Task: estimate the BEEF-vdW result for HfWS₄ (space group C2/m).
Answer: volume 21.6 Å³ per atom

Q: What does HSE06 hybrid DFT give for WFe₂Pt (space group I-4m2)?
A: The density of states within about 0.2 eV of the Fermi level is 0.367 states/eV per atom, the spin polarisation near the Fermi level is -38.50 % and the largest spin moment on one atom is 2.929 μB.

Q: What does DFT-LDA give for NiIn5 (space group I4/mcm) (remark: doubtful: it includes the strain energy of another functional's geometry)?
A: The energy relative to the Pmma structure is 15.11 meV/atom.

Task: estimate the HSE06 hybrid DFT result for LiFeBr₂I₂ (space group C2).
Answer: lattice constant a 9.088 Å, lattice constant b 11.23 Å, lattice constant c 6.378 Å, density 3.355 g/cm³, mean distance to the nearest neighbour 2.455 Å and β of the conventional cell 133.6 °

Task: estimate the HISS result for TaRuCu₃Pt (space group Cc).
Answer: theoretical band gap 0.00 eV

Task: estimate the PET-OMat-S (machine-learned potential) result for Ga₃Sc₂In₂N₇ (space group I4/mmm).
Answer: formation energy -0.44 eV per atom

Q: What does v2-sregTM give for CO2 (space group Pa-3) (at 0.5 GPa) (remark: doubtful)?
A: The hole mass (harmonic mean over directions) is 4.812 m_e.

Q: What does HSE06 hybrid DFT give for Zr4Fe2Pt2SbAs3 (space group C2)?
A: The theoretical smallest direct gap is 1.639 eV.

Q: What does DFT (PBEsol) give for TiTaO₄ (space group P2/c) (remark: without LO-TO splitting)?
A: The highest zone-center phonon is 729 cm⁻¹.

Q: What does rMS-RPBEl give for HfCoSi (space group Pnma) (+2% (010) biaxial strain)?
A: The density of states within about 0.4 eV of the Fermi level is 0.660 states/eV per atom.

Task: estimate the MACE-MPA-0 (machine-learned potential) result for Ti₅CrMn₆ (space group Immm) (-3% [010] uniaxial strain).
Answer: volume 12.7 Å³ per atom

Q: What does PET-MAD-S 1.6 (machine-learned potential) give for BaRuO3 (space group P63mc) (+1.5% biaxial strain in the (10-10) plane)?
A: The volume is 15.0 Å³ per atom.
In experiments on unstrained BaRuO3 (R-3m), the volume is 13.78 Å³/atom (diffraction).

Task: estimate the SCAN result for Ir₂Rh₃Ag (space group P3m1) (+1.5% [0001] uniaxial strain, lateral dimensions fixed).
Answer: density of states within about 0.2 eV of the Fermi level 1.204 states/eV per atom

Q: What does DFT (PBEsol) give for Cu₃AuTe₂ (space group I4₁32)?
A: The density of states within about 0.4 eV of the Fermi level is 0.258 states/eV per atom.

Task: estimate the r2SCAN+D3(BJ) result for Zr₂NbSe₂Te₄ (space group P3m1).
Answer: density of states within about 0.2 eV of the Fermi level 0.406 states/eV per atom

Task: estimate the DFT (PBEsol) result for Mg₃YTe₄ (space group Cmmm).
Answer: lattice constant a 8.593 Å, lattice constant b 12.02 Å, lattice constant c 4.160 Å, density 5.198 g/cm³ and mean distance to the nearest neighbour 2.965 Å

Task: estimate the SevenNet-0 (machine-learned potential) result for LuNdO2 (space group R-3m).
Answer: bulk modulus 113 GPa

Task: estimate the DFT (PBEsol) result for ScAlSi₂ (space group P-3m1) (at the lattice parameters of LaAlSi₂) (remark: doubtful).
Answer: density of states within about 0.2 eV of the Fermi level 0.386 states/eV per atom

Q: What does PET-OMAD-S (machine-learned potential) give for HfSiC₂ (space group P6₃mc)?
A: The bulk modulus is 168 GPa.

Q: What does PET-MAD-S 1.6 (machine-learned potential) give for La₆Zn₄CdSi (space group Cmmm) (remark: without LO-TO splitting)?
A: The highest zone-center phonon is 221 cm⁻¹.

Q: What does HSE06 hybrid DFT give for CuAg (space group P2₁/m)?
A: The density of states within about 0.2 eV of the Fermi level is 0.262 states/eV per atom, the mean Fermi velocity is 12.34 10⁵ m/s, the shear modulus (Hill average) is 24.70 GPa, the Young's modulus (Hill average) is 68.56 GPa, the Poisson's ratio (Hill average) is 0.388 and the longitudinal speed of sound in a polycrystal is 3.764 km/s.

Q: What does r2SCAN meta-GGA give for Fe5Co2Ni (space group R3m)?
A: The formation energy is -0.07 eV per atom.

Q: What does MACE-MPA-0 (machine-learned potential) give for TaW6Al (space group P4/mmm)?
A: The bulk modulus is 292 GPa.

Task: estimate the DFT-LDA result for BiNS2F6 (space group Cmmm) (remark: doubtful: it relaxed to a cell whose proportions differ from the given one's by over 8%).
Answer: theoretical smallest direct gap 0.678 eV